Calculated properties

At the LDA level, tetragonal copper aluminum dioxide (CuAlO2) (space group P4mm, No. 99) shows a formation energy from the elements of -1.54 eV per atom.

At the GGA-PBEsol level, orthorhombic PtNiGe2 (space group Pmc21, No. 26) (-3% uniaxial strain along [001]) shows an electronic DOS in a window of about ±0.2 eV centered on the Fermi energy of 0.308 states/eV per atom, an E_strained − E_unstrained of 6.416 meV atom⁻¹ and a tension-positive uniaxial stress of -4.777 GPa.

At the SevenNet-0 (machine-learned potential) level, cubic Sn4Se3S (space group Pm-3m, No. 221) (+3.6% biaxial strain in the (111) plane, other dimensions held) shows an E_strained − E_unstrained of 20.99 meV atom⁻¹ and an average of the two in-plane principal stresses (tension taken as positive) of 3.142 GPa.

According to r²SCAN, rhombohedral SrAl2B2O7 (space group R32, No. 155) has a V/N of 14.0 A^3/atom. Experimentally, SrAl2B2O7 (R32) has a volume of 13.84 Å³/atom (diffraction).

At the SevenNet-l3i5 (machine-learned potential) level, wurtzite gallium(III) antimonide (space group P63mc, No. 186) (+2.4% uniaxial strain along [11-20]) shows an E_strained − E_unstrained of 2.342 meV atom⁻¹ and a tension-positive uniaxial stress of 1.066 GPa.

At the PBE+D3(BJ) level, trigonal SnMoSSe3 (space group P3m1, No. 156) shows an electronic DOS in a window of about ±0.2 eV centered on the Fermi energy of 0.343 states/eV per atom.

According to SevenNet-0 (machine-learned potential), tetragonal ZnHgS2 (space group P-4m2, No. 115) has a V/N of 23.5 A^3/atom.

According to MACE-MPA-0 (machine-learned potential), rhombohedral CaCo2HfO6 (space group R32, No. 155) has a V/N of 10.3 A^3/atom.

According to SevenNet-l3i5 (machine-learned potential), PtAgCu2 (space group R3m) has an elastic stiffness coefficient c44 of 32.04 GPa, a polycrystalline Poisson's ratio ν (Hill average) of 0.378, a longitudinal wave velocity of the polycrystalline aggregate of 4.417 km/s, a S-wave velocity of the polycrystalline material of 1.959 km/s and a Debye temperature from elastic constants of 269.7 K.

At the PET-OMAD-S (machine-learned potential) level, rhombohedral YSc3In3N7 (space group R3m, No. 160) shows a GH of 106.3 GPa, a Young's modulus (Voigt–Reuss–Hill average) of 266.7 GPa, an elastic stiffness coefficient c11 of 344.9 GPa, an elastic stiffness coefficient c12 of 110.0 GPa, an elastic stiffness coefficient c13 of 95.20 GPa and an elastic stiffness coefficient c33 of 337.8 GPa.

According to SevenNet-0 (machine-learned potential), orthorhombic SnGeSi2O8 (space group Amm2, No. 38) has a bulk modulus B0 of 240 GPa.

According to MACE-MPA-0 (machine-learned potential), Ti2CN (space group P-3m1) (+1.5% uniaxial strain along [0001]) has a V/N of 9.9 A^3/atom.

According to LDA, orthorhombic lanthanum orthotantalate (LaTaO4) (space group Cmmm, No. 65) has a conduction-band effective mass of 0.80 m₀.

According to GGA-PBEsol, Ba2EuSi6 (space group P-3m1) (remark: doubtful) has an electronic DOS in a window of about ±0.2 eV centered on the Fermi energy of 0.534 states/eV per atom and a near-EF spin polarization of 28.51 %.

According to GGA-PBEsol, a two-dimensional structure of TaWS2Se2 (+0.8% uniaxial strain in its plane, at right angles to a shortest lattice vector) has an in-plane lateral strain of -0.186 %.

According to PBE+D3(BJ), WS3 (space group P4/ncc) has a calculated Eg of 0.82 eV.

According to LDA, hexagonal indium(II) selenide (InSe) (space group P63/mmc, No. 194) (remark: doubtful: it includes the strain energy of another functional's geometry) has a formation energy from the elements of -0.41 eV per atom. Measurements on InSe (phase not stated) find a formation enthalpy of -28 kcal/mol, or -0.607 eV/atom (298 K).

At the GGA-PBEsol level, WCu (space group P4/nmm) shows an electronic DOS in a window of about ±0.2 eV centered on the Fermi energy of 0.535 states/eV per atom and a Fermi velocity averaged over the Fermi surface of 3.972 10⁵ m/s.

According to GGA-PBE, tetragonal NaBiSSe (space group I41md, No. 109) (-1% biaxial strain in the (110) plane) (remark: doubtful: the k-points may have missed a band edge, or a crossing of bands) has a conduction-band effective mass of 0.13 m₀.

According to MACE-MPA-0 (machine-learned potential), tetragonal NaGa4 (space group I4/mmm, No. 139) (-1.2% biaxial strain in the (001) plane) has a lowest optical phonon frequency at Γ (imaginary shown as negative) of 41.51 cm^-1.

According to r²SCAN, orthorhombic ZrCr3N4 (space group Cmmm, No. 65) (at 3 GPa) has a net spin moment of 1.06 Bohr magnetons per atom.

According to GGA-PBEsol, AgYSe2 (space group P3m1) has a conduction-band effective mass of 0.15 m₀.

According to GGA-PBE, orthorhombic InBSbAs (space group Pmm2, No. 25) has a V/N of 23.6 A^3/atom.

According to PBE+D4, monoclinic Cu6S2HCl (space group C2, No. 5) (remark: doubtful) has a conduction-band effective mass of 0.36 m₀.